DFT results

Task: estimate the SevenNet-0 (machine-learned potential) result for ordered GeS₀.₂Te₀.₈ (space group No. 139) (at 1.5 GPa).
Answer: average volume per atom 25 A^3/atom

Q: What does PBEsol give for Hg₃NF₃ (space group No. 221)?
A: The average volume per atom is 16 A^3/atom.

Task: estimate the PBE result for Ti₄Mo₂BN (space group No. 164).
Answer: average volume per atom 14 A^3/atom

Task: estimate the PET-MAD-S 1.6 (machine-learned potential) result for SnGeSi2O8 (space group C2).
Answer: average volume per atom 15 A^3/atom

In the lab, CsTe2O6 (Fd-3m) shows a volume of 15.27 Å³/atom (233 K, diffraction).
Q: What does r²SCAN give for CsTe₂O₆ (space group No. 227)?
A: The average volume per atom is 16 A^3/atom.

Task: estimate the LDA result for ordered Cd₀.₅Hg₀.₅Se₀.₅Te₀.₅ (space group No. 156).
Answer: average volume per atom 30 A^3/atom

Q: What does PBEsol give for NbSiC₂ (space group No. 186)?
A: The average volume per atom is 12 A^3/atom.

Q: What does PET-OMat-S (machine-learned potential) give for GdFeGa₂ (space group No. 65)?
A: The average volume per atom is 19 A^3/atom.

Task: estimate the r²SCAN+rVV10 result for ordered WSe₁.₅S₀.₅ (space group No. 8) (+0.8% biaxial strain in the (001) plane).
Answer: average volume per atom 20 A^3/atom

Experiment gives GeO2 (P42/mnm) a volume of 9.20 Å³/atom (diffraction).
Q: What does PBEsol give for alpha-PbO2-type GeO2 (space group Pbcn)?
A: The average volume per atom is 10 A^3/atom.

Task: estimate the MEAM (force field) result for L10 CoPd (+2% biaxial strain in the (001) plane).
Answer: average volume per atom 13 A^3/atom

In the lab, KCu2Se2 (Fmmm) shows a volume of 21.91 Å³/atom (diffraction).
Q: What does SevenNet-0 (machine-learned potential) give for KCu₂Se₂ (space group No. 139)?
A: The average volume per atom is 22 A^3/atom.

Task: estimate the PBE result for RuCoNiSi₆ (space group No. 156).
Answer: average volume per atom 14 A^3/atom

Task: estimate the r²SCAN result for PtPdGeSi (space group No. 11).
Answer: average volume per atom 16 A^3/atom

Q: What does PBEsol give for ScRh₆C₂S₂ (space group No. 6) (+3% biaxial strain in the (100) plane)?
A: The average volume per atom is 13 A^3/atom.

Q: What does PET-OMat-S (machine-learned potential) give for ordered Sn₀.₅Ge₀.₂₅Si₀.₂₅ (space group No. 160) (+1.2% biaxial strain in the (0001) plane)?
A: The average volume per atom is 30 A^3/atom.

When HfO2 (Fm-3m) is measured, the volume is 11.15 Å³/atom (diffraction).
Task: estimate the PBE result for cubic hafnium(IV) oxide.
Answer: average volume per atom 11 A^3/atom

Task: estimate the MACE-MPA-0 (machine-learned potential) result for L12 NiAu₃ (+1.5% uniaxial strain along [110]).
Answer: average volume per atom 16 A^3/atom

Task: estimate the PBE result for TiSiC₂ (space group No. 156) (+3.6% biaxial strain in the (0001) plane).
Answer: average volume per atom 12 A^3/atom

Task: estimate the PBEsol result for Ru₂Cu₃ (space group No. 166) (-1% biaxial strain in the (0001) plane).
Answer: average volume per atom 12 A^3/atom

Task: estimate the PBE result for VWGe₂Si₂ (space group No. 38).
Answer: average volume per atom 14 A^3/atom

As measured, unstrained MgGeO3 (C2/c) has a volume of 10.88 Å³/atom (293 K, diffraction).
Task: estimate the MACE-MPA-0 (machine-learned potential) result for orthorhombic perovskite magnesium metagermanate (-1.5% uniaxial strain along [001]).
Answer: average volume per atom 9 A^3/atom

Task: estimate the PBEsol result for SrScGeH (space group No. 187).
Answer: average volume per atom 20 A^3/atom

When unstrained Pd (Fm-3m) is measured, the volume is 14.75 Å³/atom (diffraction).
Q: What does PET-OMAD-S (machine-learned potential) give for hcp Pd (space group P63/mmc) (-2% biaxial strain in the (10-10) plane)?
A: The average volume per atom is 14 A^3/atom.

Task: estimate the PBE result for EuZnAlP₂ (space group No. 11) (+2.25% uniaxial strain along [010]).
Answer: average volume per atom 20 A^3/atom

Task: estimate the PET-OMat-S (machine-learned potential) result for Mo₂AlN₃ (space group No. 71) (at 8 GPa).
Answer: average volume per atom 9 A^3/atom

Q: What does PET-OMat-S (machine-learned potential) give for MgSnO₃ (magnesium metastannate) (space group No. 161) (-1% uniaxial strain along [0001])?
A: The average volume per atom is 12 A^3/atom.

Task: estimate the PBE result for Ba2TiPbO6 (space group Amm2) (+1.5% biaxial strain in the (001) plane).
Answer: average volume per atom 15 A^3/atom

Task: estimate the PBE result for Ti₃NiSi₄ (space group No. 26) (+1% biaxial strain in the (001) plane).
Answer: average volume per atom 14 A^3/atom

When GaAs (F-43m) is measured, the volume is 22.59 Å³/atom (diffraction).
Q: What does PBEsol give for GaAs (gallium monoarsenide) (space group No. 194)?
A: The average volume per atom is 19 A^3/atom.

Task: estimate the LAK result for TiSiO₄ (titanium orthosilicate) (space group No. 216) (+0.75% biaxial strain in the (001) plane).
Answer: average volume per atom 21 A^3/atom

Q: What does PBE give for ordered Mg₀.₅Zn₀.₅O (space group No. 166) (-1% biaxial strain in the (0001) plane)?
A: The average volume per atom is 10 A^3/atom.